DFT results

[r2SCAN] hexagonal Al3Pd2La [P6/mmm, #191]: lattice parameter along the a axis = 5.495 Å, unit cell dimension c = 4.256 Å; vs measured: a = 5.508, c = 4.227 Å (diffraction)
[PET-MAD-S 1.6 (machine-learned potential)] monoclinic Ga2La3Ge4 [C2/m, #12]: Voigt–Reuss–Hill shear modulus = 29.59 GPa, aggregate Young's modulus Y (VRH) = 75.68 GPa, isotropic Poisson ratio (VRH) = 0.279, vL (polycrystal) = 3.833 km/s, transverse wave speed cT in a polycrystalline solid = 2.123 km/s, ΘD (elastic) = 244.8 K